Calculated properties

[r²SCAN] MoNiAs (space group P-62m, #189): volume per atom = 13.4 A^3/atom
[GGA-PBE] AgAuBr2 (space group P21/c, #14): volume per atom = 34.3 A^3/atom
[GGA-PBE] Rb2LiDyBr6 (space group Fm-3m, #225): volume per atom = 34.1 A^3/atom [experimental value: Rb2LiDyBr6 (I4/mmm): volume 32.70 Å³/atom (diffraction)]
[GGA-PBE] IrSnBi3Br2 (space group Cm): total magnetic moment per atom = 0.00 μB per atom
[HSE] NaBiTc2O6 (space group R3, #146): volume per atom = 11.9 A^3/atom
[r²SCAN] CaEu2H4Br2 (space group I4/mmm, #139): calculated smallest direct gap = 0.16 eV
[GGA-PBE] GdRhS2 (space group P4/mmm, #123): heat of formation = -1.16 eV/atom
[r²SCAN] Cs3Na(CN)2 (space group P-3m1, #164): heat of formation = -0.20 eV/atom
[r²SCAN+U+rVV10] V2O3F (space group Cc, #9): ρ = 4.55 g/cm³, energy above the convex hull of competing phases = 3 meV/atom, N(EF) = 0.05 per eV per atom [experimental value: V2O3F (rutile, P42/mnm): density 4.57 g/cm³ (X-ray density, X-ray cell)]
[r²SCAN] FeGe2Te3 (space group Cm, #8): total magnetic moment per atom = 0.00 μB per atom
[r²SCAN+rVV10] niobium(V) chloride (space group P-1, #2): total magnetic moment per atom = 0.00 μB per atom
[r²SCAN] LiMgPtSn (space group F-43m, #216): total magnetic moment per atom = 0.00 μB per atom
[r²SCAN+rVV10] copper(I) ferrite (space group Pna21, #33): maximum local magnetic moment = 3.46 μB, saturation magnetization = 0.00 T, E(lowest non-FM order) − E(FM) = -277 meV per magnetic atom [experimental value: CuFeO2 (delafossite, rhombohedral, R-3m): saturation moment per atom 1.25 μB (powder, in a saturating field, 8 K, pulsed-field magnetization); CuFeO2 (R-3m): ordered moment 4.4 μB (for Fe, by neutron diffraction)]
[r²SCAN+rVV10] Li2La2Sb3As (space group P4mm, #99): volume per atom = 25.1 A^3/atom
[HSE] beryllium carbonate (space group P213, #198): calculated smallest direct gap = 7.83 eV
[r²SCAN] Lu2ZrO4(SeO4) (space group I-42m): ρ = 7.61 g/cm³, energy above the convex hull of competing phases = 54 meV/atom, energy of cohesion = 6.06 eV/atom
[r²SCAN] Ba2EuNbO6 (space group I4/m, #87): ρ = 6.61 g/cm³, energy above the convex hull of competing phases = -43 meV/atom, energy of cohesion = 6.16 eV/atom [experimental value: Ba2EuNbO6 (Fm-3m): density 6.75 g/cm³]
[GGA-PBE] CsK2Au3Bi2 (space group R-3m, #166): total magnetic moment per atom = 0.00 μB per atom
[r²SCAN+U] Ba2FeRuO6 (space group R-3m, #166): heat of formation = -2.25 eV/atom
[HSE06, on the structure from HSEsol, of the electrons alone, at long wavelengths] MgZnBe4N4 (space group R3m, #160): index of refraction calculated with HSE06 = 2.179, Δn (HSE06) = 0.165
[r²SCAN] EuSc2ThO6 (space group Pmn21, #31) (remark: the magnetic order is undecided): maximum local magnetic moment = 6.64 μB, saturation magnetization = 0.62 T, E(lowest non-FM order) − E(FM) = 0.0 meV per magnetic atom
[HSE] cadmium selenite (space group Pnma, #62): calculated smallest direct gap = 4.84 eV
[r²SCAN] LaCrO4 (space group I41/amd), gap: own, wavelength: 589, thickness: 500: calculated absorption onset offset E_onset − Eg = 1.63 eV, calculated Kane energy at the minimum direct band gap = 0.00 eV, optical absorption coefficient α at 589 nm = 5.75 per μm, theoretical maximum solar cell efficiency for a film 500 nm thick = 0.5 %
[r²SCAN+U] Be2VF6 (space group P-1, #2): heat of formation = -3.29 eV/atom